Task: estimate the revPBE+D3 result for chalcopyrite CuAlSe2 (I-42d).
Answer: volume 21.0 Å³/atom
As measured, it has a volume of 21.54 Å³/atom (diffraction).

Q: What does LAK give for 1T-VSe2?
A: The lattice constant a is 3.485 Å and the lattice constant c is 6.471 Å.
Measurements on it find a = 3.356, c = 6.104 Å (1T trigonal, powder X-ray diffraction).

Q: What does r2SCAN+D3 give for L12 TaRh3 (Pm-3m)?
A: The lattice constant a is 3.848 Å.
In the lab, it shows a = 3.86 Å (L1_2).

Task: estimate the CAM-B3LYP result for pyrite-type ZnS2 (r2SCAN-optimized structure).
Answer: calculated band gap 5.36 eV
Measurements on it find a band gap of 2.7 eV.

Q: What does RPBE give for tetragonal TlS (I4/mcm, #140)?
A: The lattice constant a is 8.294 Å and the lattice constant c is 7.101 Å.
Experimentally, TlS (I4/mcm) has a = 7.77, c = 6.79 Å.

Task: estimate the PBE result for monoclinic KEuPSe4 (P21/m, #11).
Answer: calculated band gap 0.07 eV
Experiment gives it an optical gap of 1.88 eV (at an unstated temperature).

Q: What does PBE give for orthorhombic ErFeO3?
A: The static dielectric constant is 53.2.

Task: estimate the PBE0 result for double hexagonal close-packed La.
Answer: bulk modulus 25 GPa
In the lab, it shows a bulk modulus of 27.9 GPa (4-layer polytype, CRC handbook value).